Formula & Space group & System & Functional & Remark & Result & experimental value \\
\hline
Al5NP3As & Imm2 & - & PET-OMat-S (machine-learned potential) & - & mean atomic volume 18.7 Å³ per atom & - \\
TiHfC2 & P4/mmm & - & DFT-r2SCAN & - & DOS near E_F (about ±0.2 eV) 0.123 states/eV per atom & - \\
Na4TeO5 & P-1 & - & PBEsol+D3(BJ) & - & computed bandgap 1.91 eV & - \\
Al3Ge2 & P4/mbm & - & DFT-PBE & doubtful: it relaxed to a cell whose proportions differ from the given one's by over 8% & DOS near E_F (about ±0.2 eV) 0.392 states/eV per atom & - \\
SiGe & Pmma & - & PET-OMat-S (machine-learned potential) & - & bulk modulus K 72 GPa & - \\
cubic yttrium oxide & Ia-3 & - & PET-OMAD-S (machine-learned potential) & - & mean atomic volume 14.6 Å³ per atom & volume = 14.87 Å³/atom (diffraction) \\
Cs4K2Ni2O5 & C2/m & - & PBE+U & - & mean atomic volume 23.5 Å³ per atom & - \\
B2NP & R3m & +1% biaxial strain in the (0001) plane & DFT-PBE & without LO-TO splitting & highest Γ-point phonon frequency 968 cm^-1 & - \\
EuCs2As5 & Cmc21 & - & PBE+U & - & E_form -0.48 eV atom⁻¹ & - \\
AlInSc2N4 & P2/m & - & DFT-PBEsol & doubtful & hole effective mass (harmonic mean over directions) 0.449 m₀ & - \\
Sc2Zn2O5 & P63/mmc & -1.5% biaxial strain in the (11-20) plane & DFT-PBE & - & mean atomic volume 12.4 Å³ per atom & - \\
RhMn3N & Pm-3m & +1.2% biaxial strain in the (001) plane & DFT-PBEsol & doubtful & crystal density 9.030 g cm⁻³; mean distance to the closest neighbouring atom 2.012 Å; minimum distance from Mn to its nearest neighbors 1.842 Å; distance from manganese to the furthest atom in its first coordination sphere 1.875 Å; strain perpendicular to the (001) plane -0.598 % & - \\
Ga5InP3As3 & Pm & -4.5% uniaxial strain along [100] & HSE06@PBE & - & computed min. direct gap 1.457 eV & - \\
CsGeI2Br & C2 & - & RPBE & doubtful: it includes the strain energy of another functional's geometry & energy per atom referenced to the Pmmm atomic arrangement 5.425 meV per atom & - \\
Al2PSb & R3m & -1.6% biaxial strain in the (0001) plane & DFT-PBE & - & lowest zone-center optical phonon frequency (negative if imaginary) 76.21 cm^-1 & - \\
Fe5CdO8 & F-43m & - & DFT-PBE & - & crystal density 5.377 g cm⁻³; mean distance to the closest neighbouring atom 1.998 Å; unit-cell edge length a 8.626 Å; avg. NN distance at the Cd site (4 neighbors) 2.116 Å & - \\
Ga3P2As & P-4m2 & +2.25% uniaxial strain along [100] & DFT-PBEsol & - & mean atomic volume 21.2 Å³ per atom & - \\
hexagonal close-packed zinc & - & -2% uniaxial strain along [0001] & DFT-PBE & - & DOS near E_F (about ±0.2 eV) 0.182 states/eV per atom; ⟨v_F⟩ 14.37 10⁵ m/s & - \\
Al3Ta2Hf3 & P63/mcm & - & MACE-MPA-0 (machine-learned potential) & - & bulk modulus K 138 GPa & - \\
NbRuCa2O6 & I4/m & - & DFT-r2SCAN & - & net spin moment 0.10 μ_B/atom & - \\
AlIn2N3 & Cmc21 & +1% biaxial strain in the (001) plane & DFT-PBE & - & total energy per atom referenced to zero strain 2.273 meV per atom; mean in-plane stress σ_∥ (positive = tensile) 2.823 GPa & - \\
TaNbC2 & P-6m2 & - & DFT-PBEsol & - & mean atomic volume 11.2 Å³ per atom & - \\
Ti3HfSi8 & Amm2 & - & DFT-PBEsol & - & E_form -0.65 eV atom⁻¹ & - \\
PtBaGe & P213 & - & DFT-PBE & - & DOS near E_F (about ±0.4 eV) 0.289 states/eV per atom & - \\
zinc blende indium arsenide & - & +5.4% shear strain between [001] and [110] & CHGNet 0.3.0 (machine-learned potential) & - & total energy per atom referenced to zero strain 1.897 meV per atom; shear stress 0.309 GPa & - \\
CdAs2 (cadmium diarsenide) & I4122 & +3% biaxial strain in the (001) plane, other dimensions held & CHGNet 0.3.0 (machine-learned potential) & - & lowest zone-center optical phonon frequency (negative if imaginary) 36.54 cm^-1 & - \\
NiCoB2 & Pmn21 & - & DFT-PBE & - & mean atomic volume 7.9 Å³ per atom & - \\
T1-pentamolybdenum trisilicide & - & - & DFT-PBE & - & DOS near E_F (about ±0.4 eV) 0.656 states/eV per atom & - \\
Sn2V2S7Se & P3m1 & +2% uniaxial strain along [11-20], other dimensions held & PBE+D3(BJ) & - & largest single-site spin moment (m_max) 1.133 μB; total energy per atom referenced to zero strain 2.606 meV per atom; σ (uniaxial, tension positive) 2.015 GPa & - \\
In5P4As & Cm & - & DFT-r2SCAN & - & unit-cell edge length a 13.94 Å; b lattice parameter 4.205 Å; unit cell dimension c 10.30 Å; crystal density 4.885 g cm⁻³; mean distance to the closest neighbouring atom 2.565 Å; β (conventional cell) 119.5 ° & - \\
Fe2BiLi3O6 & C2/m & - & PBE+U & - & unit-cell edge length a 5.435 Å; b lattice parameter 9.690 Å; unit cell dimension c 5.239 Å; β (conventional cell) 105.6 ° & - \\
vacancy-ordered double perovskite cesium hexachloroplatinate & Fm-3m & - & DFT-PBEsol & - & crystal density 4.221 g cm⁻³; mean distance to the closest neighbouring atom 2.609 Å; unit-cell edge length a 10.20 Å; avg. NN distance at the Cs site (12 neighbors) 3.612 Å & density = 4.197 g/cm³, a = 10.19 Å (powder) \\